Simulation summary

| formula | symmetry | method | remark | energy of formation [eV/atom] | lab value |
|---|---|---|---|---|---|
| CsAg4Se3 | P4/mmm | RPBE | doubtful: it includes the strain energy of another functional's geometry | -0.24 | - |
| K3Re2OBr10 | I4/mmm | DFT-PBEsol | - | -1.08 | - |
| ordered AlP0.5As0.25Sb0.25 | Cm | MACE-MPA-0 (machine-learned potential) | - | -0.44 | - |
| Li2PbTiO4 | I-4m2 | DFT-PBE | - | -2.00 | - |
| In3NPAs | Imm2 | PBEsol+D3(BJ) | - | -0.03 | - |
| CuGaCr2Se6 | R3 | DFT-PBE | doubtful: it includes the strain energy of another functional's geometry | -0.35 | - |
| LiTa2O5 | Cmcm | DFT-r2SCAN | doubtful: it includes the strain energy of another functional's geometry | -2.66 | - |
| K4Br3Cl | Pm-3m | PBEsol+D3 | - | -2.01 | - |
| α-quartz SiO2 | - | DFT (LDA) | - | -3.15 | formation enthalpy = -910.7 kJ/mol (alpha quartz, single crystal, 298.15 K) |
| NiFe | Pm-3m | DFT-r2SCAN | doubtful: it includes the strain energy of another functional's geometry | 0.05 | - |
| InB3N2P2 | P3m1 | rev-vdW-DF2 | - | 0.46 | - |
| Sn2Ge3SiN8 | Pm | AM05 | doubtful: it includes the strain energy of another functional's geometry | -0.06 | - |
| TiRuCN | Cm | PET-MAD-S 1.6 (machine-learned potential) | - | -0.51 | - |
| ordered LiZnAs0.25P0.75 | P-43m | DFT-PBE | - | -0.56 | - |
| ordered Na0.5Li0.5Se | P3m1 | DFT-PBEsol | - | -0.82 | - |
| Y2CaSe4 | Fd-3m | MACE-MPA-0 (machine-learned potential) | - | -1.89 | - |
| CaPbNb2O6 | P4/mmm | SCAN | doubtful: it includes the strain energy of another functional's geometry | -2.52 | - |
| ordered Zr0.5Ti0.5Si | Pm | MACE-MPA-0 (machine-learned potential) | - | -0.83 | - |
| Cd2Mg2S3Se | Pmm2 | DFT (LDA) | - | -1.04 | - |
| Ge2BiSbS5 | R3m | optB88-vdW | - | -0.39 | - |
| Pb2LaTaO6 | Amm2 | DFT-PBE | - | -2.28 | - |
| ordered Ge0.5Sn0.5S0.25Te0.75 | Pmmm | DFT-PBE | doubtful: it includes the strain energy of another functional's geometry | -0.15 | - |
| Sb2IrAlO6 | Pmm2 | DFT (LDA) | doubtful: it includes the strain energy of another functional's geometry | -1.55 | - |
| B2 ScAg | Pm-3m | vdW-DF-C09 | - | -0.32 | formation enthalpy = -52.5 kJ/mol |